DFT results

ZrVRh6 in P4/mmm, neutral missing Zr atom (Va(Zr)), 32-atom cell, from the pure elements by mBEEF (remark: doubtful: it includes the strain energy of another functional's geometry) => formation energy E_f 5.74 eV
Fr6Ga8Sn in Cm, far pair by r2SCAN => energy change ΔE on forming the pair from isolated defects -0.089 eV
TaCo6Si6(10-11) in P6/mmm, 3.6 Å film by HISS => vacuum work function 4.98 eV
Ag2IrF6 in P-31m by LDA => DOS near EF (about ±0.4 eV) 0.662 states/eV per atom, spin polarization near EF -35.82 %, max. atomic spin moment ms 0.605 μ_B
Mo3VSe3Te5 in P3m1, Ga-for-Mo substitution (Ga(Mo)) (site 2 of 3), 1 in 9 by rVV10 => DOS near EF (about ±0.4 eV) 0.368 states/eV per atom, spin polarization near EF -7.85 %, M_tot per cell 2.707 μ_B, max. atomic spin moment ms 0.924 μ_B
Y2Ni2Sn(100) in P4/mbm, 7.3 Å film by WC (remark: doubtful: it includes the strain energy of another functional's geometry) => surface energy 1.68 J m⁻²
Sr2Au6Zn3 in R-3c, neutral O interstitial (O(i)), 44-atom cell by vdW-DF2 => DOS near EF (about ±0.4 eV) 0.324 states/eV per atom
Ca3Sc3ZnS8 in R-3m, P substituting for S (6-fold site), 1 in 16 by HSE06 (remark: doubtful: it includes the strain energy of another functional's geometry) => substitution energy 0.94 eV
zirconium(IV) sulfide (ZrS2) in R-3m, nanosheet, 2 layers by HISS => valence band maximum below the vacuum level 7.52 eV; vs experiment: ZrS2 (P-3m1): ionisation energy = 6.9 eV (single crystal, (001) face, photoemission threshold)
Sn5S6Se4 in C2/m, nanosheet, 1 layer by rVV10 => heat of formation -0.32 eV per atom
SrV3O7 in Pmmn, Au substituting for V (10-fold site), 8.33% Au by r2SCAN (remark: doubtful) => lattice parameter a 5.301 Å, b-axis length 10.43 Å, lattice parameter c 5.383 Å, mean separation between the doped site and its nearest neighbour (NN) 1.955 Å, relative change in mean atomic volume -0.534 %
BaAu8Cu4 in C2/m, Ag-for-Au substitution (AgAu) (14-fold site), 1 in 16 by r2SCAN => DOS near EF (about ±0.4 eV) 0.242 states/eV per atom
L12 TiIr3 by LDA => DOS near EF (about ±0.4 eV) 0.739 states/eV per atom
LaAgSb in P6_3/mmc, Si-for-Sb substitution (SiSb), 1 in 12 by HSE06 (remark: doubtful: it includes the strain energy of another functional's geometry) => substitution energy 1.20 eV
Ba3Hg10In in C2/m, Ag-for-Hg substitution (AgHg) (10-fold site), 1 in 20 by BEEF-vdW => DOS near EF (about ±0.4 eV) 0.535 states/eV per atom
EuFe2Si2 in I4/mmm, (101) surface, 10.9 Å film by PBEsol => vacuum work function 4.66 eV
Zn10STe9 in Cm by MACE-MPA-0 (machine-learned potential) => K0 46 GPa
ZrRuAl in P31m, Zn-for-Al substitution (ZnAl), 1 in 9 by r2SCAN+SOC (remark: doubtful: it includes the strain energy of another functional's geometry) => substitution energy 0.83 eV
Rb2KNbO4 in I-42m, neutral K vacancy, 40-atom cell, from the pure elements by r2SCAN => formation energy E_f 4.09 eV
Pd5Au2Sb in C2/m, neutral O interstitial, 32-atom cell, from the pure elements by r2SCAN => formation energy E_f 0.72 eV
RbAlPH in P63mc, (11-20) surface, 9.9 Å film by HSE06 => computed energy band gap 2.39 eV
Ta2RuNiSn2 in I-42d by HSE06 => volume per atom 18.5 Å^3/atom
TiNbNi2Zn2 in P-3m1 by PBEsol => K0 172 GPa
A15 trimolybdenum silicide, Li-for-Si substitution (LiSi), 1 in 8 by r2SCAN+rVV10 (remark: doubtful) => substitution energy 2.16 eV
BaCo6As4 in I4/mmm by r2SCAN => DOS near EF (about ±0.4 eV) 0.613 states/eV per atom, isotropic shear modulus μ (Hill approximation) 65.38 GPa, aggregate Young's modulus Y (VRH) 166.2 GPa, c11 222.5 GPa, c12 87.12 GPa, c13 80.61 GPa
D019 MoIr3 by optB86b-vdW => DOS near EF (about ±0.2 eV) 0.605 states/eV per atom
lutetium titanate (Lu2Ti2O7) in C2/m by HSE06 => lattice parameter a 6.600 Å, b-axis length 9.263 Å, lattice parameter c 5.219 Å
Ga2Al3O8 in C2/m, N-for-O substitution (NO) (site 1 of 3), 1 in 16 by LDA => DOS near EF (about ±0.4 eV) 0.462 states/eV per atom
Sc4FeRh3 in I4/mmm by r2SCAN => DOS near EF (about ±0.2 eV) 0.340 states/eV per atom, isotropic shear modulus μ (Hill approximation) 69.29 GPa, aggregate Young's modulus Y (VRH) 179.2 GPa, c11 232.7 GPa, c12 112.8 GPa, c13 85.67 GPa
Ca4MgGa3 in P4/mmm by r2SCAN+SOC => DOS near EF (about ±0.4 eV) 0.434 states/eV per atom
VNi in P4/nmm, neutral missing Ni atom (Va(Ni)), 32-atom cell by HSE06 => DOS near EF (about ±0.4 eV) 0.589 states/eV per atom
CaIrGa3(100) in I4mm, 8.4 Å film by optB88-vdW => DOS near EF (about ±0.2 eV) 0.547 states/eV per atom